DFT results

monoclinic MoTiHf2Si4 in Pm, no. 6 by SevenNet-l3i5 (machine-learned potential) (remark: without LO-TO splitting) -> highest zone-center phonon frequency 450 cm⁻¹
InSbSeTe2 in R3m, +1.5% uniaxial strain along [1-100] by PBE+D3(BJ) -> mean transverse strain -0.551 %
rhombohedral Al4As3Sb in R3m, no. 160 by DFT-r2SCAN -> computed band gap 1.0 eV
orthorhombic SnNi7Co2Gd2 in Cmmm, no. 65 by PBE+U -> largest spin moment on one atom 6.970 μB
orthorhombic Ag2FBr in Amm2, no. 38, under an applied pressure of 4 GPa by SevenNet-0 (machine-learned potential) (remark: doubtful: it relaxed to a cell whose proportions differ from the given one's by over 8%) -> volume 18 Å³ per atom
2H-InCuO2, under biaxial strain of -1% in the (0001) plane by DFT-PBEsol -> volume 13 Å³ per atom [measured: unstrained InCuO2 (R-3m): volume 13.60 Å³/atom (diffraction)]
rhombohedral Ga3In2N5 in R3m, no. 160, under biaxial strain of +2% in the (0001) plane by GFN1-xTB (tight binding) -> energy relative to the unstrained cell 5.898 meV/atom, mean in-plane stress, positive in tension 3.154 GPa
monoclinic Al2Ga2N3Sb in Pm, no. 6, under biaxial strain of -0.75% in the (001) plane by PET-MAD-S 1.6 (machine-learned potential) -> volume 15 Å³ per atom
orthorhombic HfMnTlF7 in Cmcm, no. 63 by PBE+U -> volume 16 Å³ per atom
Heusler SnNiCu2 by PET-OMat-S (machine-learned potential) -> volume 14 Å³ per atom [measured: volume 13.26 Å³/atom (diffraction)]
Mg2ScTaO6 in Pmm2 by SCAN -> volume 13 Å³ per atom
monoclinic HfWO4 in P21/c, no. 14 by PET-MAD-S 1.6 (machine-learned potential) -> shear modulus (Hill average) 82.61 GPa, Young's modulus (Hill average) 223.8 GPa, Poisson's ratio (Hill average) 0.355, longitudinal speed of sound in a polycrystal 6.086 km/s, transverse speed of sound in a polycrystal 2.888 km/s, elastic Debye temperature 423.6 K
AsSbSeTe2, two-dimensional structure, keeping the ScSbSeTe2 lattice by DFT-PBE -> computed smallest direct gap 0.632 eV
fcc Ag by DFT (LDA) -> density of states at the Fermi level 0.258 states/eV per atom, mean Fermi velocity 14.39 10⁵ m/s, shear modulus (Hill average) 37.41 GPa, Young's modulus (Hill average) 103.0 GPa, elastic constant C11 165.0 GPa, elastic constant C12 125.4 GPa [measured: shear modulus 28 GPa (approximate), Young's modulus 79 GPa (fcc), C11 124 GPa (single crystal, 300 K), C12 92 GPa (fcc)]
hexagonal Pt4SiGe in P-6m2, no. 187 by DFT-PBE -> density of states within about 0.2 eV of the Fermi level 0.447 states/eV per atom
hexagonal FeSc6Sb2 in P-62m, no. 189 by WC -> volume 21 Å³ per atom [measured: volume 21.81 Å³/atom (diffraction)]
rhombohedral ZnHgSTe in R3m, no. 160 by DFT-PBE -> formation energy -0.4 eV per atom
tetragonal ZrHfBa2O6 in P4/mmm, no. 123, under biaxial strain of -1.6% in the (110) plane by HSE06@PBE -> computed band gap 5.1 eV
BiSbSe3, two-dimensional structure by DFT-PBE -> electron affinity 4.9 eV
rhombohedral AuPSSe in R3m, no. 160, under an applied pressure of 3 GPa by DFT-PBEsol -> volume 20 Å³ per atom
rhombohedral CrAgSeTe in R3m, no. 160, +3% biaxial strain parallel to (0001), zero out-of-plane strain by DFT-PBEsol -> mean distance to the nearest neighbour 2.664 Å, shortest distance from Ag to its first shell of neighbours 2.698 Å, longest distance from Ag to its first shell of neighbours 2.929 Å
trigonal Sn2VTaS6TeSe in P3m1, no. 156 by vdW-DF-cx -> net magnetic moment 0.1 μB per atom
tetragonal MgGeO2 in P4/nmm, no. 129 by rev-vdW-DF2 -> mean electron effective mass 0.44 electron masses
PbSnO3 in I4/m by DFT-PBE -> hole mass (harmonic mean over directions) 3.602 m_e
cubic KCsS in F-43m, no. 216 by DFT-PBEsol -> density 2.920 g/cm³, mean distance to the nearest neighbour 3.353 Å, lattice constant a 7.742 Å, mean distance from the S site to its 8 nearest neighbours 3.353 Å
CaF2-type NiSi2, +3% biaxial strain parallel to (001), zero out-of-plane strain by PET-MAD-S 1.6 (machine-learned potential) -> lowest optical phonon at the zone centre (negative if imaginary) 273.5 cm⁻¹
monoclinic SnCdPbTe3 in Cm, no. 8, +1.5% axial strain in the [100] direction by DFT-PBEsol -> energy relative to the unstrained cell 1.631 meV/atom, uniaxial stress, positive in tension 1.175 GPa
rhombohedral FeNi in R-3m, no. 166, +1% axial strain in the [0001] direction by PW91 -> density of states within about 0.2 eV of the Fermi level 0.901 states/eV per atom, mean Fermi velocity 3.553 10⁵ m/s, spin polarisation near the Fermi level -44.43 %, largest spin moment on one atom 2.406 μB [measured: unstrained Fe0.5Ni0.5 (alloy, Fm-3m): ordered moment 2.6 μB (for Fe, neutron diffraction and magnetometry)]
antifluorite K2Se by GLLB-SC -> mean electron effective mass 0.41 electron masses
orthorhombic B3P2N in Cmc21, no. 36 by DFT-PBEsol -> mean electron effective mass 0.36 electron masses
tetragonal TiZrSn2O6 in P4/mmm, no. 123 by PBE+U -> hole mass (harmonic mean over directions) 0.354 m_e
trigonal In2PSb in P3m1, no. 156 by PET-OMAD-S (machine-learned potential) -> elastic constant C44 19.41 GPa, Poisson's ratio (Hill average) 0.308, Vickers hardness (empirical estimate) 3.327 GPa, longitudinal speed of sound in a polycrystal 3.860 km/s, transverse speed of sound in a polycrystal 2.032 km/s, elastic Debye temperature 218.3 K